lutetium germanide (LuGe3) in Cmcm, no. 63 by r2SCAN => calculated band gap 0.00 eV
Cd3PCl3 in Pm, no. 6 by HSE06 => calculated band gap 2.05 eV [experiment: Cd3PCl3 (phase not stated): optical gap 2.7 eV (UV-visible absorption)]
C14H4S12 in P-1, no. 2 by HSEsol+SOC => calculated band gap 1.91 eV
silver zinc bromide (Ag2ZnBr4) in Aem2, no. 39, on the lattice of Ag2ZnCl4 by HSE06 => calculated band gap 2.46 eV
pyrite-type SnO2 in Pa-3, no. 205, +3.38% shear strain between [110] and [001] by GW (G0W0@r2SCAN) => calculated band gap 2.61 eV [experiment: unstrained SnO2 (rutile, P42/mnm): band gap 3.8 eV (powder, UV-vis-NIR diffuse reflectance)]
C4H16Cl6N2Pt in Immm, -0.8% uniaxial strain along [100] by HSE06+D3(BJ) => calculated band gap 3.57 eV
C2H10N2O5 in P21212, at 2 GPa by r2SCAN+D3(BJ) => calculated band gap 3.72 eV
perovskite KYbF3 by HLE17 (remark: 4f levels left out) => calculated band gap 8.64 eV
Ca4SbBr5 in C2/m, no. 12, +1.5% uniaxial strain along [010] by HISS => calculated band gap 2.53 eV
intermetallic BaMgAgGa in R3m, no. 160, at 3 GPa by r2SCAN+D3(BJ) => calculated band gap 0.00 eV
Sc4P2SbAsO16 in Immm, no. 71, -2.4% uniaxial strain along [010] by r2SCAN => calculated band gap 1.46 eV
gamma-PbGe4O9, +2.4% uniaxial strain along [100] by HSEsol => calculated band gap 5.18 eV
Hf4Se7Te in P3m1, -4.5% biaxial strain in the (0001) plane, other dimensions held by HSE06+D3(BJ) => calculated band gap 0.00 eV
Pb5Se4Te in P63/mmc, no. 194 by GW (G0W0@r2SCAN) => calculated band gap 1.32 eV
barium lithium silicide (BaLi2Si) in P63/mmc, no. 194 by LAK => calculated band gap 0.00 eV
intermetallic NbPt3 in Pm-3m, no. 221, on the lattice of NbIr3 by MS2 => calculated band gap 0.00 eV
calcium osmium bismuth oxide (Ca2OsBiO6) in R-3, no. 148 by HSE06 => calculated band gap 1.63 eV
geikielite (MgTiO3), -4.5% uniaxial strain along [0001], other dimensions held by PBEsol => calculated band gap 3.61 eV [experiment: unstrained MgTiO3 (geikielite, R-3): band gap 3.7 eV]
In2Al5N6As in R3m, no. 160 by PBE0-1/3 (remark: doubtful: the gap is so narrow that the bands may be crossed or inverted) => calculated band gap 0.12 eV
RbNaGeF6 in P312 by PBE0 => calculated band gap 9.17 eV
Nb3VS10 in Pm by PBEsol => calculated band gap 0.43 eV
intermetallic NbMo5 in P-3m1, no. 164 by HSE12s => calculated band gap 0.00 eV
C15 TaCr2 by PBEsol => calculated band gap 0.00 eV
intermetallic Ti4Ru2NiAl9 in P4mm, no. 99, +3% uniaxial strain along [001] by HSE06 => calculated band gap 0.00 eV
ScZr2Au3Al3 in Amm2, +2% biaxial strain in the (001) plane by r2SCAN => calculated band gap 0.00 eV
Xe in Im-3m, no. 229, at 2 GPa by HSE06+D3 => calculated band gap 7.51 eV [experiment: Xe (solid) at ambient pressure: band gap 9.3 eV (direct)]
WMoO6, sheet by PBEsol => calculated band gap 1.13 eV
Hf4TeS in Pmma, no. 51 by r2SCAN => calculated band gap 0.00 eV
BaSeI in Immm, no. 71 by DD-r2SCANH => calculated band gap 3.92 eV
α-UH2O4, +2% biaxial strain in the (100) plane by r2SCAN => calculated band gap 2.29 eV
N in P63/mmc, at 1 GPa by DD-PBE0 => calculated band gap 13.50 eV [experiment: N2 (Pa-3): optical gap 8.5 eV (film, 6 K, VUV absorption)]
intermetallic Hf5Ga3 in P63/mcm, no. 193, +0.8% biaxial strain in the (0001) plane by PBEsol => calculated band gap 0.00 eV